First-principles data

MnFe3 [No. 10], +3.38% shear, axes [001] and [010] by DFT-PBEsol → ⟨dNN⟩ 2.376 Å, min. Mn–1NN distance 2.376 Å, longest Mn–neighbour distance in the first coordination sphere 2.446 Å
Cs2Ba3Sr3 [R3m] by AM05 → mean atomic volume 57.4 A^3/atom
CuCoSeTe, sheet, on the lattice of FeCoSeTe by DFT-PBE → ⟨dNN⟩ 2.438 Å, vertical height h between the lowest and highest atoms 3.269 Å, average distance from the Cu site to its 8 nearest neighbors 2.576 Å
rock-salt RbF [Fm-3m], -1% biaxial strain in the (110) plane by DFT-PBE → electron band mass 0.48 m_e
ordered Cs0.5K0.5Cr2As2 [No. 12], at 4 gigapascals by DFT-PBE → mean atomic volume 19.6 A^3/atom
Sc2HfGeO7 [Cm], at 5 GPa by DFT-PBE → lattice parameter a 25.80 Å, unit-cell parameter b 3.319 Å, unit cell dimension c 6.015 Å, density 5.976 g cm⁻³, ⟨dNN⟩ 1.931 Å, Sc-site bond distance averaged over the first neighbor shell 2.291 Å
ordered GeS0.25Se0.625Te0.125 [No. 6], uniaxial strain ∥ [100]: +2% by DFT-r2SCAN → electron band mass 0.26 m_e
L12 TaCo3 [No. 221], at 5 gigapascals by EAM (force field) → mean atomic volume 12.1 A^3/atom; vs experiment: TaCo3 (Pm-3m) at ambient pressure: volume = 12.36 Å³/atom (diffraction)
Ta4NbWCN5 [No. 6], uniaxial strain ∥ [010]: +0.75% by DFT-PBE → lattice parameter a 5.204 Å, unit-cell parameter b 2.935 Å, unit cell dimension c 9.110 Å, density 12.92 g cm⁻³, ⟨dNN⟩ 2.078 Å, min. W–1NN distance 2.012 Å
Ga2InN3 [No. 71], fixed Sc2InN3 cell by SevenNet-0+D3(BJ) (machine-learned potential) → minimum optical phonon frequency ω_min at the Γ point (imaginary modes negative) -278.6 cm-1
AlBCSe [No. 156], fixed AlBCS cell by r2SCAN+rVV10 → density of states N(E) averaged over approximately EF ± 0.2 eV 0.207 states/eV per atom, mean carrier speed at the Fermi energy 10.74 10⁵ m/s
zinc-blende HfC [No. 216] by MACE-MPA-0 (machine-learned potential) → enthalpy of formation -0.38 eV per atom; vs experiment: HfC (cubic, Fm-3m): formation enthalpy = -225.9 kJ/mol (298 K)